DFT results

Formula	Symmetry	Case	Functional	Remark	Result	observed
AgPdF3	R-3c	-	r2SCAN linear response, Monte Carlo	-	linear-response Néel temperature TN 488 K	-
K3Bi3O8	P-3	-	r2SCAN+D3	-	cell volume per atom 18.2 Å^3/atom	-
KZrVF7	Pnna	-	r2SCAN+U	-	bulk elastic modulus 41 GPa	-
Ba2CoNbO6	Fm-3m	-	PBEsol	-	density 7.08 g/cm³	-
ScMnBi2	Pmma	-	r2SCAN	-	calculated band gap Eg 0.00 eV	-
Cd2SnSe4	P2221	-	r2SCAN+rVV10	-	calculated band gap Eg 1.22 eV	-
Cs2NaTaTe4	C2	-	G0W0 from r2SCAN, before the exciton	-	calculated G₀W₀ quasiparticle gap (excitonic effects neglected) 2.80 eV	-
LiSrVO4	Cc	-	r2SCAN+rVV10	-	cell volume per atom 13.5 Å^3/atom	-
CaEuS2	P4/mmm	-	r2SCAN	-	cell volume per atom 24.3 Å^3/atom	-
Rb2TcI6	I4/m	-	r2SCAN+rVV10	-	magnetic moment per atom 0.00 μB per atom	-
AlSb	R-3m	-	PBE	-	cell volume per atom 30.6 Å^3/atom	AlSb (F-43m): volume = 28.86 Å³/atom (diffraction)
tetragonal BiCoO3	P4mm	-	r2SCAN	-	bulk elastic modulus 87 GPa	-
Mn2TaMoO6	R3	-	r2SCAN+U	-	cell volume per atom 11.9 Å^3/atom	-
Lu2Au2Al	P4/mbm	-	r2SCAN	-	cell volume per atom 21.3 Å^3/atom	-
NaCu2InI6	C2/m	-	r2SCAN+rVV10	-	formation energy per atom -0.58 eV atom⁻¹	-
NiCN2	P63/mmc	-	PBE	-	bulk elastic modulus 120 GPa	-
MgClF	Pnma	-	PBE	-	formation energy per atom -2.65 eV atom⁻¹	-
K2Co2W2O9	I4/mmm	-	r2SCAN	-	formation energy per atom -1.95 eV atom⁻¹	-
LuIrB4	Cmmm	-	r2SCAN	-	cell volume per atom 9.9 Å^3/atom	-
SrCuO2	P42/mmc	-	r2SCAN+rVV10	-	cell volume per atom 13.4 Å^3/atom	-
Sc3V2Si3	P63/mcm	-	PBE	-	formation energy per atom -0.68 eV atom⁻¹	-
CdFe2F6	C2/m	-	r2SCAN+U	the magnetic order is undecided	largest local moment 3.45 Bohr magnetons; μ0M 0.00 T; energy of the lowest non-ferromagnetic order relative to the ferromagnetic state 0.0 meV per magnetic atom	-
LiRh2As	Fm-3m	-	r2SCAN	-	density 9.41 g/cm³; decomposition energy (negative if stable) -36 meV/atom; energy of cohesion 4.40 eV atom⁻¹; density of states at the Fermi level 0.35 per eV per atom	-
W2FeB2	P4/mbm	-	PBEsol	-	density 14.39 g/cm³; density of states at the Fermi level 0.48 per eV per atom	-
beta-TcCl3	-	-	r2SCAN+rVV10	-	density 3.98 g/cm³; decomposition energy (negative if stable) 18 meV/atom; energy of cohesion 3.61 eV atom⁻¹	-
RbCu2I2Br	Cmcm	-	HSE06	-	calculated band gap Eg 3.48 eV	-
Ag2HgSnS4	I-4	-	DD-r2SCANH with spin-orbit coupling	-	DD-r2SCANH minimum direct gap minus fundamental gap 0.00 eV	-
LiFePt2	Cmmm	-	r2SCAN	-	formation energy per atom -0.52 eV atom⁻¹	-
Cr6Be7	R-3m	-	PBE	-	formation energy per atom -0.14 eV atom⁻¹	-
HgHfO3	R-3c	compare: mixture	RPBE against the same mixture	-	RPBE formation energy with respect to the mixture of competing phases 116 meV/atom	-
BaSrPI	R-3m	-	r2SCAN	-	calculated smallest valence-to-conduction band separation at the same k-point 1.66 eV	-
NaSrP	P-62m	-	HSE06	-	calculated band gap Eg 2.01 eV	-